DFT results

Crystal, Space group, System, expt., Method, Remark, Result
silver tin indium telluride (AgSn₂InTe₄), P2/m, "biaxial ε∥ = -1.5%, (100) plane", -, PBEsol, -, average volume per atom 28 Å³/atom
magnesium cadmium telluride (MgCd₆Te₇), R3m, -, -, PBEsol, -, me* 0.07 m_e
yttrium scandium sulfide (Y₃ScS₄), Pm3̄m, -, -, optPBE-vdW, -, electronic density of states near the Fermi level (within about 0.4 eV) 0.505 states/eV per atom
intermetallic LaCdIn₂Al₄, P4/mmm, -1.5% [110] uniaxial strain, -, HSE12s, -, theoretical band-gap energy 0.0 eV
barium calcium bismuth bromide (BaCaBiBr), R3̄m, -, -, SevenNet-0 (machine-learned potential), -, elastic stiffness c44 13.08 GPa; Poisson's ratio νH in the Hill approximation 0.365; longitudinal sound velocity vl (polycrystalline) 2.805 km/s; polycrystalline transverse sound velocity 1.291 km/s; Debye characteristic temperature from elastic data 126.0 K
C₂₀Cl₁₄N₄, P1̄, at 3 gigapascals, -, MACE-MPA-0+D3(BJ) (machine-learned potential), doubtful: it relaxed to a cell whose proportions differ from the given one's by over 8%, average volume per atom 15 Å³/atom
intermetallic WAl₅, R32, "biaxial ε∥ = +2%, (101̄0) plane", -, PBEsol, -, average volume per atom 16 Å³/atom
titanium tungsten carbide (Ti₂WC₂), P4/mbm, -, -, r²SCAN, without LO-TO splitting, highest phonon wavenumber at q = 0 (without LO–TO splitting) 630 cm-1
intermetallic Sr₄Hg₃Ga, Pmm2, -, -, PBEsol, -, Debye characteristic temperature from elastic data 125.1 K
SrCu2O3, Pmmn, -, -, PBEsol, -, longest Cu bond length in the first coordination shell 1.962 Å
HBr phase III, Cmc21, +1.2% biaxial strain in the (001) plane, unstrained HBr (Cmc21): volume 23.36 Å³/atom (diffraction), MACE-MPA-0+D3(BJ) (machine-learned potential), doubtful: it relaxed to a cell whose proportions differ from the given one's by over 8%, average volume per atom 24 Å³/atom
intermetallic Y₃Ru₂Zn₄, C2/m, -, -, SG4, -, electronic density of states near the Fermi level (within about 0.2 eV) 0.550 states/eV per atom